Computed values

Formula & Symmetry & System & observed & Method & Result \\
\hline
Al2 As1 In1 Te3 & #25 & - & - & PBE & net magnetization 0.00 μ_B/atom \\
O4 V1 Y1 & #141 & temperature: 300 & - & Boltzmann equation in PET-OMat (on a structure that the potential relaxed and DFT didn't) & phonon mean free path at which the normalized cumulative κ$_{L}$ reaches 0.5 (BTE with an MLFF, T = 300 K) 17.4 nm \\
Ca4 Cu3 In2 P5 & #187 & - & - & HSE06 & computed energy gap 0.09 eV \\
Nb1 Pb1 S2 & #194 & - & - & r2SCAN & solar absorptance α$_{s}$ (flat surface) 52 %; plasmonic FOM (−Re ε/Im ε) at 633 nm 0.00; reflectance R at λ = 633 nm 37 %; visible light transmission (VLT) at 10 nm film thickness 39 % \\
O5 P1 Sb1 & #15 & - & volume 12.35 Å³/atom (diffraction) & r2SCAN+rVV10 & atomic volume 12.3 Å^3/atom \\
Bi3 La2 Te2 Y1 & #139 & - & - & r2SCAN & net magnetization 0.00 μ_B/atom \\
D023 HfAl$_{3}$ & - & - & - & PBEsol, fully quasi-harmonic & direction-averaged CLTE (PBEsol, full QHA, T = 300 K) 11.2 10⁻⁶/K \\
I1 O3 Tl1 & #160 & - & - & HSE06 & computed direct band gap 3.67 eV; computed band gap including spin-orbit coupling 3.46 eV \\
P2 Te1 Zr3 & #166 & - & - & r2SCAN & bandwidth of hyperbolic dispersion 0.00 eV; chroma √(a*² + b*²) 14; CIELAB lightness 76; color coordinate a* 2; colour coordinate b* 14; smallest eigenvalue of the plasma frequency tensor 2.69 eV \\
Ti2Al7C & R-3m & wavelength: 633, thickness: 10 & - & PBEsol & smallest eigenvalue of the plasma frequency tensor 3.55 eV; reflectance R at λ = 633 nm 84 %; plasmonic FOM (−Re ε/Im ε) at 633 nm 1.23; CIELAB lightness 94; color coordinate a* -2; colour coordinate b* 3 \\
C1 Mn3 W3 & #227 & - & - & r2SCAN & atomic volume 12.8 Å^3/atom \\
Cl3 In1 Sn1 & #148 & - & - & r2SCAN+rVV10 & theoretical density 3.72 g/cm³; E$_{hull}$ (compound itself excluded from the hull) 54 meV per atom; cohesive energy (E$_{coh}$) 3.09 eV atom⁻¹ \\
Ge2 Ni3 Sr1 & #194 & - & - & a sum over the Fermi surface (r2SCAN on LDA's structure, without spin-orbit coupling) & product of bulk resistivity and mean free path along the least favourable axis 107.1 10⁻¹⁶ Ω m²; spin polarization of the current (negative for minority spin) 0.0 % \\
KTh2V3O12 & C2/c & - & - & r2SCAN & formation enthalpy -3.12 eV atom⁻¹ \\
Bi1 F6 K3 & #225 & - & - & HSE06 & computed energy gap 5.77 eV \\
SrMg2Sb2 & P-3m1 & - & - & r2SCAN & averaged effective mass of the heavier carrier type (electron or hole) 0.50 m_e \\
C1 Cd1 N2 & #166 & - & - & r2SCAN+rVV10 & theoretical density 4.85 g/cm³; cohesive energy (E$_{coh}$) 4.71 eV atom⁻¹ \\
Br6 Rb2 Sb1 Tl1 & #225 & - & - & HSE06 & net magnetization 0.00 μ_B/atom \\
Ac1 Ba1 Te2 & #166 & - & - & r2SCAN+rVV10, for the best-conducting or the mean polarisation & lowest plasmon resonance energy (max-conductivity or avg. polarization) 1.59 eV \\
YTe5 & Cmcm & - & - & r2SCAN+rVV10 & formation enthalpy -0.67 eV atom⁻¹ \\
Al1 K1 Te2 & #140 & - & - & r2SCAN+rVV10 & pressure dependence of the mean index of refraction d⟨n⟩/dP 46.10 10⁻³ per GPa; highest photoelastic stress coefficient 32.1 per TPa; largest longitudinal-mode acousto-optic figure of merit 69.64 10⁻¹⁵ s³/kg; max. Brillouin FOM (n⁷p²/ρv) 1367.7 10⁻⁹ m² s/kg \\
I1 K1 O3 & #146 & - & I1 K1 O3 (P1): optical gap 4.02 eV (single crystal, 298 K, optical absorption edge) & HSE06 & computed energy gap 4.13 eV \\
N3 Nb2 & #115 & - & - & phonons alone in PBEsol, at 300 K & electron MFP at 300 K 4.3 nm \\
B2 RuAl & Pm-3m & wavelength: 800, thickness: 10 & - & PBEsol & chroma √(a*² + b*²) 20; solar absorptance α$_{s}$ (flat surface) 32 %; visible light transmittance of a 10 nm thick film 58 %; bandwidth of hyperbolic dispersion 0.00 eV \\
Hg2NI & Fd-3m & - & - & r2SCAN+rVV10 & computed energy gap 0.78 eV \\
CeRh2B2C & I4/mmm & - & - & r2SCAN & formation enthalpy -0.69 eV atom⁻¹ \\
3R-ZnIn$_{2}$S$_{4}$ & - & - & - & r2SCAN & lowest hole effective mass in any crystal direction 0.56 m_e; vertical energy spacing from the valence band edge to the next band below 0.00 eV; minimum CB to CB+1 separation ΔE$_{min}$ around the CBM 1.42 eV; minimum same-k energy spacing between the topmost valence band and the next near the valence band maximum in r²SCAN 0.00 eV \\
SrAl2O(BO3)2 & R-3c & - & - & r2SCAN & net magnetization 0.00 μ_B/atom \\
Ca2Sn5Sb & P4/mmm & compare: mixture & - & RPBE against the same mixture & RPBE reaction energy for formation from the competing phases 55 meV per atom \\
β-VO(PO$_{4}$) & - & - & - & r2SCAN & compression modulus 51 GPa \\
Na1 O3 Pb2 Rb1 & #155 & - & - & r2SCAN & electron effective mass 0.59 m_e \\
Te2 Y1 & #129 & - & - & r2SCAN+rVV10, for the best-conducting or the mean polarisation & lowest plasmon resonance energy (max-conductivity or avg. polarization) 16.40 eV \\